Crystal; Symmetry; System; lab value; Method; Volume [Å³/atom]
Sr2MnI4F2; P-4m2; -; -; r2SCAN+rVV10; 30.4
ScTiO3; Cc, No. 9; -; -; r2SCAN+U; 11.2
SrCaMn2O4; R-3m, No. 166; -; -; r2SCAN+U; 13.0
NbOCl2; C2; -; -; GGA-PBE; 24.4
CsRbV2H6; P-6m2; -; -; HSE; 17.2
CsNaSe; P213, No. 198; -; CsNaSe (P4/nmm): volume 33.56 Å³/atom (diffraction); GGA-PBE; 39.4
KTaS3; Pnma, No. 62; -; -; r2SCAN+rVV10; 23.0
ThHf2N2; R-3m, No. 166; -; -; r²SCAN; 16.2
CuS; Pa-3, No. 205; NSP calculation; CuS (P63/mmc): volume 17.01 Å³/atom (diffraction); GGA-PBE; 16.2
Mg3Cd5; I4/mmm, No. 139; -; -; r²SCAN; 21.2
PdTa2S5; C2/m, No. 12; -; -; GGA-PBE; 19.6
SmRh2; P6/mmm, No. 191; -; SmRh2 (Fd-3m): volume 17.86 Å³/atom (diffraction); GGA-PBE; 20.7
Tl2CdCl4; P4/mmm, No. 123; -; -; r2SCAN+rVV10; 31.2
BaAgSb; P63/mmc, No. 194; -; volume 30.99 Å³/atom (diffraction); HSEsol; 30.6
LaCoSn; P4/nmm, No. 129; -; -; GGA-PBE; 24.2
Cs2Au3S2I; R-3m, No. 166; -; -; GGA-PBE; 40.2
CoO; P42/mmc, No. 131; -; CoO (Fm-3m): volume 9.71 Å³/atom (diffraction); r2SCAN+U; 11.7
MgPd4As2; P42/mnm, No. 136; -; -; r²SCAN; 16.8
HfGa3; Pm-3m, No. 221; -; HfGa3 (I4/mmm): volume 17.01 Å³/atom (diffraction); GGA-PBE; 17.4
BeScAlS4; Pnma, No. 62; -; -; r2SCANh; 20.1
Na4AgHg2Cd; P-4m2, No. 115; -; -; r²SCAN; 22.7
Li8Tc6O25; P1, No. 1; -; -; r²SCAN; 12.3
CsFe4As4; Cmmm, No. 65; -; -; r²SCAN; 26.3
Np2Ni2Sn; P4/mbm, No. 127; -; -; r²SCAN; 20.2
Li2SiSe3; Cmc21, No. 36; -; -; GGA-PBE; 23.5
alpha-Na2MgPb; -; -; volume 28.75 Å³/atom (293 K, diffraction); r2SCAN+rVV10; 27.9
RbNaTiO3; C2/c, No. 15; -; -; r2SCAN+rVV10; 14.6
KLuHgTe3; Cmcm, No. 63; -; -; r²SCAN; 34.1
LiNbCoAl4; P4/mmm, No. 123; NSP calculation; -; r²SCAN; 15.1
monoclinic Co3Se4; -; -; volume 16.29 Å³/atom (diffraction); r²SCAN; 16.9
Hf2Nb7B2C9; Cmmm; -; -; r²SCAN; 11.0
Tl2HgI4; Fd-3m, No. 227; -; -; r2SCAN+rVV10; 44.3